Computed values

Within AM05, HgKNaTe (space group F-43m, #216) is found to have a volume of 30 Å³/atom. ordered GaTe0.5Se0.5 (space group R3m, #160) was studied in r2SCAN+D3(BJ), where its volume equals 27 Å³/atom. Within DFT (r2SCAN), β-cristobalite-type germanium oxide (space group I-42d, #122) is found to have a volume of 16 Å³/atom. As measured, GeO2 (P42/mnm) has a volume of 9.21 Å³/atom (diffraction). Ga2AsSb (space group P3m1) was studied in DFT (r2SCAN), where its volume equals 26 Å³/atom. SnPb5Se6 (space group P-3m1, #164) was studied in DFT (r2SCAN), where its volume equals 29 Å³/atom. CsRbLi2SnSe4 (space group P2) was studied in r2SCAN+D3(BJ), where its volume equals 30 Å³/atom. ordered W0.5Mo1.5Ta (space group Cmm2, #35) was studied in DFT-PBEsol, where its volume equals 16 Å³/atom. ordered Ga0.25Sc0.25In0.5N (space group Cm, #8) was studied in DFT (r2SCAN), where its volume equals 12 Å³/atom.